DFT results

* ScInN₂ (space group P4̄m2), +1% biaxial strain in the (001) plane: DFT-PBEsol electron band mass 0.27 m0
* rutile ZnF2 (space group P42/mnm), at 12 GPa: MS2 atomic volume 10.7 Å³ per atom [experimental value: ZnF2 (P42/mnm) at ambient pressure: volume 11.56 Å³/atom (diffraction)]
* scheelite strontium tungsten oxide: DFT-PBEsol bulk elastic modulus 72 GPa [experimental value: bulk modulus 64 GPa]
* antifluorite Na2S (space group Fm-3m): DFT-PBE atomic volume 23.6 Å³ per atom [experimental value: volume 23.39 Å³/atom (diffraction)]